Calculated properties

At the PBEsol level, MnRu2PtNi4 (space group P4/mmm) (on the lattice of MnCo2PtNi4) shows an elastic constant C13 of 256.7 GPa, an elastic constant C33 of 425.6 GPa, an elastic constant C44 of 188.2 GPa, a largest spin moment on one atom of 2.108 μB, a Poisson's ratio (Hill average) of 0.311 and a longitudinal speed of sound in a polycrystal of 6.407 km/s.
According to rev-vdW-DF2, Ga2 Mg2 S2 Se3 (space group P-3m1) has an elastic constant C13 of 14.66 GPa, an elastic constant C33 of 57.30 GPa, an elastic constant C44 of 12.73 GPa and a Poisson's ratio (Hill average) of 0.270.
At the PBEsol level, Cd2 In1 Li1 Se4 (space group I-42m) shows an elastic constant C13 of 35.97 GPa, an elastic constant C33 of 53.62 GPa, an elastic constant C44 of 20.90 GPa, a Poisson's ratio (Hill average) of 0.345, a longitudinal speed of sound in a polycrystal of 3.425 km/s and a transverse speed of sound in a polycrystal of 1.665 km/s.
At the LDA level, Al1 Fe3 Mg2 (space group R-3m) shows an elastic constant C13 of 60.25 GPa, an elastic constant C33 of 234.3 GPa, an elastic constant C44 of 69.13 GPa, a largest spin moment on one atom of 1.560 μB, a magnetocrystalline anisotropy (positive for an easy axis) of -0.242 meV/atom and a magnetocrystalline anisotropy per volume (positive for an easy axis) of -2.914 MJ/m³.
At the vdW-DF-cx level, Hg1 P2 Rb4 (space group R-3m) shows an elastic constant C13 of 10.26 GPa, an elastic constant C33 of 42.62 GPa, an elastic constant C44 of 5.00 GPa, a Poisson's ratio (Hill average) of 0.343, a longitudinal speed of sound in a polycrystal of 2.806 km/s and a transverse speed of sound in a polycrystal of 1.370 km/s.
According to r2SCAN+D3(BJ), ordered InTe0.5Se0.5 (space group P3m1) has an elastic constant C13 of 11.67 GPa, an elastic constant C33 of 30.23 GPa, an elastic constant C44 of 9.59 GPa and a Poisson's ratio (Hill average) of 0.257.
At the vdW-DF2 level, Br1 H1 Hf1 Se1 (space group R3m) shows an elastic constant C13 of 7.67 GPa, an elastic constant C33 of 34.69 GPa, an elastic constant C44 of 5.04 GPa and a Poisson's ratio (Hill average) of 0.287.
At the optB88-vdW level, δ-AuSn (space group P63/mmc) shows an elastic constant C13 of 49.89 GPa, an elastic constant C33 of 119.5 GPa, an elastic constant C44 of 20.79 GPa, a Poisson's ratio (Hill average) of 0.372, a longitudinal speed of sound in a polycrystal of 2.925 km/s and a transverse speed of sound in a polycrystal of 1.321 km/s. Experiment gives it a Poisson's ratio of 0.3 (hexagonal, resonance).
At the HSE06 level, Ge2 Sr1 Te3 (space group P-3m1) shows an elastic constant C13 of 32.20 GPa, an elastic constant C33 of 80.18 GPa, an elastic constant C44 of 45.54 GPa, a Poisson's ratio (Hill average) of 0.214, a longitudinal speed of sound in a polycrystal of 3.950 km/s and a transverse speed of sound in a polycrystal of 2.384 km/s.
At the PBEsol level, ordered Cd0.5Zn0.5Te (space group P4/mmm) shows an elastic constant C13 of 37.35 GPa, an elastic constant C33 of 103.4 GPa, an elastic constant C44 of 17.61 GPa, a Poisson's ratio (Hill average) of 0.329, a longitudinal speed of sound in a polycrystal of 3.548 km/s and a transverse speed of sound in a polycrystal of 1.791 km/s.
According to r2SCAN, Cl3 Cs1 Na2 (space group P-3m1) has an elastic constant C13 of 16.41 GPa, an elastic constant C33 of 40.93 GPa, an elastic constant C44 of 17.08 GPa, a Poisson's ratio (Hill average) of 0.269, a longitudinal speed of sound in a polycrystal of 3.630 km/s and a transverse speed of sound in a polycrystal of 2.041 km/s.
According to r2SCAN, Be1 Cd3 S4 (space group I-42m) has an elastic constant C13 of 58.79 GPa, an elastic constant C33 of 86.55 GPa, an elastic constant C44 of 33.59 GPa, a Poisson's ratio (Hill average) of 0.341, a longitudinal speed of sound in a polycrystal of 4.774 km/s and a transverse speed of sound in a polycrystal of 2.346 km/s.
According to r2SCAN+D3(BJ), CdSe (cadmium(II) selenide) (space group R-3m) has an elastic constant C13 of 12.09 GPa, an elastic constant C33 of 29.26 GPa, an elastic constant C44 of 8.79 GPa and a Poisson's ratio (Hill average) of 0.317. Experimentally, CdSe (P63mc) has a Poisson's ratio of 0.37.
According to PBEsol, In1 Np2 Pd2 (space group P4/mbm) (remark: not the ground state) has an elastic constant C13 of 101.7 GPa, an elastic constant C33 of 123.7 GPa, an elastic constant C44 of 40.19 GPa, a largest spin moment on one atom of 3.418 μB, a Poisson's ratio (Hill average) of 0.387 and a longitudinal speed of sound in a polycrystal of 3.346 km/s.
According to HSE12s, Ag2 Mg1 Se4 Zr1 (space group I-4) has an elastic constant C13 of 41.19 GPa, an elastic constant C33 of 55.52 GPa, an elastic constant C44 of 14.10 GPa, a Poisson's ratio (Hill average) of 0.389, a longitudinal speed of sound in a polycrystal of 3.527 km/s and a transverse speed of sound in a polycrystal of 1.502 km/s.
At the r2SCAN level, Mg2GaN (space group R-3m) shows an elastic constant C13 of 18.40 GPa, an elastic constant C33 of 112.3 GPa, an elastic constant C44 of 15.40 GPa, a Poisson's ratio (Hill average) of 0.272, a longitudinal speed of sound in a polycrystal of 5.746 km/s and a transverse speed of sound in a polycrystal of 3.217 km/s.
At the PBEsol level, LiYbS2 (space group R-3m) shows an elastic constant C13 of 25.66 GPa, an elastic constant C33 of 83.54 GPa, an elastic constant C44 of 26.94 GPa, a Poisson's ratio (Hill average) of 0.232, a longitudinal speed of sound in a polycrystal of 4.391 km/s and a transverse speed of sound in a polycrystal of 2.593 km/s.
According to LDA, Br2 Cs1 I4 Rb1 (space group R-3m) has an elastic constant C13 of 2.39 GPa, an elastic constant C33 of 67.36 GPa, an elastic constant C44 of 2.82 GPa, a Poisson's ratio (Hill average) of 0.355, a longitudinal speed of sound in a polycrystal of 2.389 km/s and a transverse speed of sound in a polycrystal of 1.131 km/s.
At the r2SCAN level, Ba4SSe3 (space group R-3m) shows an elastic constant C13 of 28.82 GPa, an elastic constant C33 of 62.69 GPa, an elastic constant C44 of 30.97 GPa, a Poisson's ratio (Hill average) of 0.255, a longitudinal speed of sound in a polycrystal of 3.882 km/s and a transverse speed of sound in a polycrystal of 2.227 km/s.
At the r2SCAN level, O4 Sb1 Yb1 (space group I41/amd) shows an elastic constant C13 of 101.6 GPa, an elastic constant C33 of 310.5 GPa, an elastic constant C44 of 60.59 GPa, a Poisson's ratio (Hill average) of 0.340, a longitudinal speed of sound in a polycrystal of 5.554 km/s and a transverse speed of sound in a polycrystal of 2.735 km/s.
According to r2SCAN, Al3PO7 (space group R3m) has an elastic constant C13 of 124.0 GPa, an elastic constant C33 of 350.2 GPa, an elastic constant C44 of 95.20 GPa, a Poisson's ratio (Hill average) of 0.281, a longitudinal speed of sound in a polycrystal of 9.779 km/s and a transverse speed of sound in a polycrystal of 5.394 km/s.
According to PBEsol, Co6 Mg1 Ta1 (space group P4/mmm) has an elastic constant C13 of 178.0 GPa, an elastic constant C33 of 238.4 GPa, an elastic constant C44 of 116.0 GPa, a largest spin moment on one atom of 1.615 μB, a Poisson's ratio (Hill average) of 0.332 and a longitudinal speed of sound in a polycrystal of 5.538 km/s.
According to r2SCAN, S2 Te1 Y2 (space group P-3m1) has an elastic constant C13 of 47.35 GPa, an elastic constant C33 of 96.25 GPa, an elastic constant C44 of 39.20 GPa, a Poisson's ratio (Hill average) of 0.327, a longitudinal speed of sound in a polycrystal of 4.656 km/s and a transverse speed of sound in a polycrystal of 2.360 km/s.
According to PBEsol, CaCu2Al (space group R-3m) has an elastic constant C13 of 19.95 GPa, an elastic constant C33 of 80.21 GPa, an elastic constant C44 of 18.34 GPa, a Poisson's ratio (Hill average) of 0.262, a longitudinal speed of sound in a polycrystal of 5.001 km/s and a transverse speed of sound in a polycrystal of 2.842 km/s.
At the PBEsol level, Al1 Cr1 Mn1 (space group I4mm) shows an elastic constant C13 of 147.8 GPa, an elastic constant C33 of 310.0 GPa, an elastic constant C44 of 154.9 GPa, a Poisson's ratio (Hill average) of 0.230, a longitudinal speed of sound in a polycrystal of 7.948 km/s and a transverse speed of sound in a polycrystal of 4.707 km/s.
According to PBEsol, SrAl2PtO6 (space group R-3) has an elastic constant C13 of 47.33 GPa, an elastic constant C33 of 184.7 GPa, an elastic constant C44 of 29.63 GPa, a median energy of the optical transitions of 7.598 eV, a Poisson's ratio (Hill average) of 0.285 and a longitudinal speed of sound in a polycrystal of 5.990 km/s.
At the rVV10 level, CoIr4Zn (space group P4/mmm) shows an elastic constant C13 of 166.7 GPa, an elastic constant C33 of 326.1 GPa, an elastic constant C44 of 119.8 GPa, a largest spin moment on one atom of 1.317 μB, an orbital moment of the most magnetic element of 0.089 μB and a Poisson's ratio (Hill average) of 0.280.
At the r2SCAN level, Al1 As1 In1 Sb1 (space group P3m1) shows an elastic constant C13 of 27.38 GPa, an elastic constant C33 of 119.8 GPa, an elastic constant C44 of 23.80 GPa, a Poisson's ratio (Hill average) of 0.275, a Vickers hardness (empirical estimate) of 4.509 GPa and a longitudinal speed of sound in a polycrystal of 4.447 km/s.
According to r2SCAN, Al6 N5 Sb1 (space group R3) has an elastic constant C13 of 85.13 GPa, an elastic constant C33 of 279.2 GPa, an elastic constant C44 of 72.67 GPa, a Poisson's ratio (Hill average) of 0.273, a longitudinal speed of sound in a polycrystal of 8.147 km/s and a transverse speed of sound in a polycrystal of 4.554 km/s.
According to LDA, Ag1 Cu2 Pd1 (space group P4/mmm) has an elastic constant C13 of 170.8 GPa, an elastic constant C33 of 191.7 GPa, an elastic constant C44 of 95.21 GPa, a Poisson's ratio (Hill average) of 0.368, a longitudinal speed of sound in a polycrystal of 4.806 km/s and a transverse speed of sound in a polycrystal of 2.195 km/s.
According to PBEsol, Ag1 Au2 In1 (space group I4/mmm) has an elastic constant C13 of 123.3 GPa, an elastic constant C33 of 143.3 GPa, an elastic constant C44 of 36.93 GPa, a Poisson's ratio (Hill average) of 0.418, a longitudinal speed of sound in a polycrystal of 3.309 km/s and a transverse speed of sound in a polycrystal of 1.244 km/s.
At the PBEsol level, Lu1 Mg2 O6 Sb1 (space group R3) (on the lattice of Mg2ScSbO6) shows an elastic constant C13 of 117.8 GPa, an elastic constant C33 of 260.7 GPa, an elastic constant C44 of 97.64 GPa, a Poisson's ratio (Hill average) of 0.290, a longitudinal speed of sound in a polycrystal of 6.693 km/s and a transverse speed of sound in a polycrystal of 3.637 km/s.